gallium arsenide was studied in HSE06@PBE, where its computed minimum vertical band gap equals 1.234 eV. Measurements on it find a band gap of 1.43 eV (bulk).
Within PBEsol, the (100) surface of orthorhombic MgGeN2 [Pna21] (8.2 Å film) is found to have a computed minimum vertical band gap of 1.438 eV. As measured, MgGeN2 (Pna21) has a band gap of 4.28 eV (film, optical transmittance).
Within PBE, a (11-20)-oriented trigonal AlBN2 surface [P3m1] (slab thickness = 8.6 Å) is found to have a computed minimum vertical band gap of 2.691 eV.
rock-salt lead selenide was studied in optB88-vdW, where its computed minimum vertical band gap equals 0.289 eV. In experiments on PbSe (Fm-3m), the smallest direct gap is 0.29 eV (rocksalt, 300 K, direct).
monoclinic HgMg3O6Zn2 [C2] was studied in PBEsol, where its computed minimum vertical band gap equals 0.937 eV.
A two-dimensional structure of monoclinic MoS4W [C2/m] (2 ML) was studied in PBE+D3(BJ), where its computed minimum vertical band gap equals 1.654 eV. In experiments on bulk MoS4W (alloy, P63/mmc), the smallest direct gap is 1.85 eV (photoluminescence).
tetragonal gallium tantalate [I41/amd] was studied in PBEsol, where its computed minimum vertical band gap equals 3.739 eV.
a (101)-oriented tetragonal bismuth oxytelluride surface [I4/mmm] (slab thickness = 3.8 Å) was studied in PBEsol+D3(BJ), where its computed minimum vertical band gap equals 1.312 eV.
Within PBE+D3, orthorhombic As2GaIn2P [Imm2] is found to have a computed minimum vertical band gap of 0.205 eV.
Within HSE06+D3(BJ), a two-dimensional structure of 4H-tin disulfide (4 ML) is found to have a computed minimum vertical band gap of 2.364 eV. In experiments on bulk SnS2 (CdI2 type, P-3m1), the smallest direct gap is 2.88 eV (single crystal, forbidden direct transitions, optical absorption).
trigonal SSeZn2 [P3m1] was studied in LDA, where its computed minimum vertical band gap equals 1.346 eV.
Within PBE0@PBE, a (0001)-oriented beta-silicon nitride surface (slab thickness = 5.9 Å) is found to have a computed minimum vertical band gap of 4.377 eV. Measurements on bulk Si3N4 (cubic spinel, Fd-3m) find a band gap of 4.8 eV (powder, soft X-ray absorption and emission spectroscopy).